Simulation summary

With DFT (PBEsol), we obtain for the (11-20) surface of Ca2AsI (space group R-3m) (8.7 Å film) an ionization potential of 3.88 eV.
Calculations on the (101) surface of GeSi4 (space group I41/amd) (11.5 Å film, hydrogen-capped) with MS-B86bl yield an ionization potential of 4.70 eV.
With r²SCAN+D3(BJ), we obtain for a sheet of NbS2Br2 (space group C2/m) (2 layers) an ionization potential of 5.81 eV.
With mTASK, we obtain for a sheet of CdCl2-type CoCl2 (space group R-3m) (3 layers) an ionization potential of 6.69 eV.
Calculations on a (110)-oriented surface of cubic BiAuSr (space group F-43m, cubic) (12.5 Å slab) with HSE06 hybrid DFT yield an ionization potential of 3.74 eV.
Calculations on a (110)-oriented surface of zinc-blende InP (space group F-43m, cubic) (18.7 Å slab) with r2SCAN meta-GGA yield an ionization potential of 5.40 eV. As measured, it has an ionisation energy of 5.85 eV ((110) face, photoemission).
Calculations on a (010)-oriented surface of monoclinic TlCs2As (space group P2_1/m, monoclinic) (5.0 Å slab) with HSE06 hybrid DFT yield an ionization potential of 1.74 eV.
With HISS, we obtain for a 2D sheet of rhombohedral MoWTa2O11 (space group R3m, rhombohedral) (1L) (remark: doubtful) an ionization potential of 10.79 eV.